Computed values

DD-r2SCANH run on 10H-ZnS finished: calculated E_gap = 4.0 eV [experiment: ZnS (sphalerite, F-43m): band gap = 3.54 eV (298 K)]
DFT (PBEsol) run on YSc3C2Se2 (P3m1) finished: wavenumber of the lowest-lying optical phonon at the Brillouin zone centre (negative if imaginary) = 94.15 cm^-1
hybrid DFT (HSE06) run on HfCo2Si2 (I4/mmm), +1.5% biaxial strain in the (100) plane (remark: without LO-TO splitting) finished: highest phonon wavenumber at q = 0 (without LO–TO splitting) = 505 cm^-1
optPBE-vdW run on NbAlCa2O6 (I4/m) finished: electron band mass = 1.47 mₑ
TM run on NbAsS (Immm), +3% uniaxial strain along [001] finished: volume = 17 Å³ per atom
PBEsol+DMFT run on CrCo2Te4 (P-42m) (remark: not the ground state) finished: maximum dynamically screened moment of a d shell in the paramagnetic state = 0.879 μB, max. d-shell μ_inst = 2.358 μB, quasi-particle mass in units of the bare band mass = 2.152
hybrid DFT (HSE06) run on AgF (P63/mmc), -1.2% biaxial strain in the (0001) plane (remark: doubtful: it relaxed to a cell whose proportions differ from the given one's by over 8%) finished: calculated E_gap = 1.6 eV [experiment: unstrained AgF (Fm-3m): band gap = 2.8 eV (4.8 K)]
DFT (PBEsol) run on KRbCs2F4 (P2/m) finished: volume = 23 Å³ per atom
DFT (r2SCAN) run on Zn3AuCa (I4mm) finished: formation energy per atom = -0.4 eV/atom
LAK run on MoWTa2N4 (Amm2) finished: calculated E_gap = 0.0 eV
DFT (PBEsol) run on Ga2Cu2GeO6 (C2/m), at 9 GPa finished: wavenumber of the lowest-lying optical phonon at the Brillouin zone centre (negative if imaginary) = 79.89 cm^-1
DFT (r2SCAN) run on ScZnCuSe3 (Cm) (remark: doubtful) finished: electron band mass = 0.89 mₑ
hybrid DFT (HSE06) run on Nb2BaO6 (C2/m) finished: unit cell dimension a = 9.954 Å, b-axis lattice constant = 3.901 Å, c-axis length = 7.846 Å, mass per unit volume = 4.944 g/cm³, avg. NN distance r_NN = 1.950 Å, angle between the a and c axes of the conventional cell = 112.5 deg [experiment: Nb2BaO6 (orthorhombic): density = 5.44 g/cm³ (298 K)]
rVV10 run on HgI (I4/mmm) finished: volume = 41 Å³ per atom [experiment: volume = 35.39 Å³/atom (diffraction)]
r2SCAN+SOC run on RuTi4 (I4/m) (remark: doubtful: it includes the strain energy of another functional's geometry) finished: formation energy per atom = -0.3 eV/atom
PET-OMat-S (machine-learned potential) run on Fe2VNbSb2 (P-4m2) finished: isotropic average of the lattice thermal conductivity tensor at 300 K = 17.37 W m-1 K-1, κ_L perpendicular to c at 300 K = 17.66 W m-1 K-1, c-axis κ_lat at 300 K = 16.81 W m-1 K-1, average lattice thermal conductivity of the isotopically pure crystal at 300 K = 17.50 W m-1 K-1